Calculated properties

Ti4V2Ga3C3 (C2/c) by r²SCAN -> ⟨q_Bader⟩(Ti) 1.50 e, ⟨q_Bader⟩(V) 1.22 e, ⟨q_Bader⟩(Ga) -0.86 e, ⟨q_Bader⟩(C) -1.96 e
C12I4F6 (P2_12_12) by r2SCAN+rVV10 -> cell volume per atom 17.9 Å3/atom [experiment: volume 18.38 Å³/atom (110 K, diffraction)]